{"formula": "LaTaO4", "sg": "Pbca", "case": "-2.4% biaxial strain in the (001) plane", "xc": "r2SCAN", "volume [Å³/atom]": 13.6, "measured": "unstrained LaTaO4 (Pbca): volume 13.66 Å³/atom (diffraction)"}
{"formula": "Cd3Hg2S8Zn3", "sg": "P3m1", "case": "uniaxial [0001] strain of -1.5%", "xc": "PBEsol", "volume [Å³/atom]": 22.7}
{"formula": "BiCs3CuRb2Sb", "sg": "R3m", "case": "P = 6 GPa", "xc": "CHGNet 0.3.0 (machine-learned potential)", "volume [Å³/atom]": 32.6}
{"formula": "Ge2Pd2PtSiTi3", "sg": "Amm2", "case": "uniaxial [001] strain of +3%", "xc": "PBEsol", "volume [Å³/atom]": 15.1}